Calculated properties

Crystal	Symmetry	Case	Functional	Remark	Average volume per atom [A^3/atom]	measured
HgAlSBr	P3m1	-	SOGGA	-	26	-
tetragonal BaO2	I4/mmm	-	MACE-MPA-0 (machine-learned potential)	-	17	volume = 16.33 Å³/atom (diffraction)
Mg3GaN	Pm-3m	-	PBEsol	-	15	-
F₃K₂Rb	Immm, #71	-	r2SCAN	-	21	-
Pb2Sn3HgTe6	Cm	-	r2SCAN	-	32	-
Fr2Se2S	Cmc21	-	rMS-RPBEl	doubtful: it relaxed to a cell whose proportions differ from the given one's by over 8%	48	-
WC-type HfS	P6̄m2, #187	-	PET-MAD-S 1.6 (machine-learned potential)	-	17	-
CdPb₄STe₄	R3m, #160	-	SOGGA	-	30	-
Ru₄Sc₃W	P4/mmm, #123	-	optB86b-vdW	-	16	-
YAgGa2Al	F222	-	HSE12	-	19	-
MgZn2O3	Immm	-	r2SCAN	-	10	-
CrGa	Cmcm, #63	-	HSE12s	doubtful: it relaxed to a cell whose proportions differ from the given one's by over 8%	17	CrGa (R-3m): volume = 13.78 Å³/atom (diffraction)
CdRuTi₃Zn	I4/mmm, #139	-	r2SCAN	-	16	-
Pt₂Sc₃	P3̄m1, #164	-	mBEEF	-	20	-
rhombohedral Ba₂BiO₆Ta	-	-	r²SCAN+D3(BJ)-ATM	-	16	-
Li2HgSnSeTe3	Cm	+0.8% uniaxial strain along [010]	HSE06	-	31	-
Au₂Pd₃Zr	Cmmm, #65	(001) biaxial strain, ε = -2%	MACE-MPA-0 (machine-learned potential)	-	17	-
ZnLaNi2As2	P-3m1	-	HISS	-	17	-
AlIn₂N₄Sc	Amm2, #38	at 10 GPa	PBEsol	-	13	-
Zn5CdTe6	P31m	-	PBEsol	-	29	-
Br₄Cl₂Rb₂Ti	C2/m, #12	-	PET-MAD-S 1.6+D3(BJ) (machine-learned potential)	-	30	-
Se₆Sn₂Ti	C2/m, #12	-	r²SCAN+rVV10	-	25	-
PbW₅	Cmmm, #65	-	BEEF-vdW	-	17	-
N₂RuSr₂	I4/mmm, #139	-	LDA	-	18	-